Pb2NiWO6 (I4/m)
functional: PBE
volume: 12.9 Å³/atom

ordered Ga$_{0.75}$Al$_{0.25}$As (No. 25), under biaxial strain of +2% in the (100) plane
functional: PET-OMAD-S (machine-learned potential)
volume: 23.4 Å³/atom

SnTiBa$_{2}$O$_{6}$ (No. 123), under biaxial strain of +3% in the (110) plane
functional: PET-OMAD-S (machine-learned potential)
volume: 13.8 Å³/atom

Sc5NiN6 (P-3m1)
functional: PBE
volume: 10.9 Å³/atom

YAu2 (P6/mmm), at 3 GPa
functional: rSCAN
volume: 21.0 Å³/atom

hexagonal close-packed Rh, pressure: 3 GPa
functional: PET-OMat-S (machine-learned potential)
volume: 13.9 Å³/atom
measured: Rh (Fm-3m) at ambient pressure: volume 13.75 Å³/atom (diffraction)

WMoO6 (P21/m), P21/m order with 33% unlike pairs
functional: rev-vdW-DF2
volume: 12.7 Å³/atom

CoAl2 (P-3m1), spins alternating (10-11) planes
functional: LDA
volume: 13.0 Å³/atom